DFT results

| compound | symmetry | system | experiment | functional | calculated band gap Eg [eV] |
|---|---|---|---|---|---|
| gray tin (elemental tin) | - | at a pressure of 0.5 GPa | Sn (α, Fd-3m) at ambient pressure: band gap = 0.0 eV (300 K) | DFT-LDA | 0.0 |
| lanthanum oxyselenide | P-3m1 | +2% strain along the [0001] axis, no transverse cell relaxation | - | optB88-vdW | 2.2 |
| chalcopyrite magnesium silicon nitride | - | +1.6% axial strain in the [001] direction | unstrained MgSiN2 (wurtzite-type superstructure, orthorhombic, Pna21): band gap = 5.6 eV (powder, X-ray absorption and emission spectroscopy) | HSE06 hybrid DFT | 4.7 |
| ordered Ga0.25Al0.75N | Cm | -1.5% (001) biaxial strain | Ga0.25Al0.75N (alloy, P63mc): band gap = 5.2 eV (film, doped, 295 K, photoluminescence) | HSE06@PBE | 5.0 |
| hexagonal yttrium monoaluminate | P6_3/mmc | - | - | PBE0 | 6.1 |
| bismuth(III) telluride | - | 2D sheet, in-plane strain: -0.5%, biaxial | - | MS2 | 1.1 |
| LiNbO3-type lithium metatantalate | - | -1% axial strain in the [11-20] direction | unstrained LiTaO3 (R3c): band gap = 4.8 eV (powder, UV-vis diffuse reflectance) | PBE0@PBE | 6.3 |
| In2GaAlSbAs3 | Pmm2 | -1% axial strain in the [010] direction | - | HSE06 hybrid DFT | 0.9 |
| BeZnSnGeP4 | I-4 | [001]–[110] shear strain: +1.5% | - | HSE06@PBE | 1.7 |
| HfZr2SiO8 | I-4 | at a pressure of 15 GPa | - | HSE06@PBE | 6.2 |
| yttrium orthoniobate | Cmmm | at a pressure of 6 GPa | YNbO4 (C2/c): optical gap = 4.4 eV (at an unstated temperature, from Tauc plots of transmittance, on a single crystal) | LAK | 2.8 |
| ordered MgS0.5Se0.5 | P-4m2 | - | - | r2SCAN+D3(BJ)-ATM | 3.5 |
| tausonite (strontium titanium oxide) | - | +1.5% (001) biaxial strain | unstrained SrTiO3 (perovskite, Pm-3m): band gap = 3.3 eV | r2SCANh | 2.9 |
| ordered ZnS0.5Se0.5 | R3m | at a pressure of 3 GPa | - | DFT-LDA | 1.3 |
| rocksalt silver(I) bromide | - | - | band gap = 2.8 eV (probably optical gap) | MS2 | 1.0 |
| CuGe2 (copper germanide) | I4/mcm | initial structure: I4/mcm | - | AM05 | 0.0 |
| yttrium orthotantalate | Cmmm | - | YTaO4 (phase not stated): optical gap = 5.1 eV (absorbance spectrum) | LAK | 3.2 |
| B1 lanthanum monoarsenide | - | +1% strain along the [111] axis, no transverse cell relaxation | - | DFT (PBEsol) | 0.0 |
| yttrium(III) oxide | Pbcn | - | Y2O3 (Ia-3): band gap = 5.7 eV | LAK | 4.9 |
| ordered Sn0.125Si0.375Ge0.5 | I-42m | [001]–[110] shear strain: +2.4% | - | HSE06@PBE | 0.9 |
| BiSbSe2Te | R3m | -1.2% (0001) biaxial strain | unstrained BiSbSe2Te (alloy, R-3m): band gap = 0.26 eV (5 K, onset of infrared transmittance) | B3LYP | 1.0 |
| GeTi3O8 | P2/m | - | - | PBEsol+U | 1.9 |
| LuScAl2O6 | P21/c | - | - | DFT (PBE) | 3.0 |
| Hf3CN2 | P2_1/m | (001)-plane biaxial strain: +2%, cell clamped out of plane | - | BLYP | 0.0 |